First-principles data

| crystal | symmetry | case | theory | lattice parameter along the a axis [angstrom] | lattice constant b [angstrom] | c lattice constant [angstrom] | D<sub>calc</sub> [g/cm3] | ⟨d<sub>NN</sub>⟩ [angstrom] | smallest first-neighbour distance of strontium [angstrom] | expt. |
|---|---|---|---|---|---|---|---|---|---|---|
| CrB-type strontium monosilicide | Cmcm, orthorhombic | +1.2% (100) biaxial strain | DFT (PBE) | 4.776 | 11.53 | 4.096 | 3.409 | 2.889 | 3.264 | SrSi (Cmcm): a = 4.83, b = 11.33, c = 4.04 Å (diffraction, on the paper's own axes); unstrained SrSi (Cmcm): density 3.49 g/cm³ (X-ray) |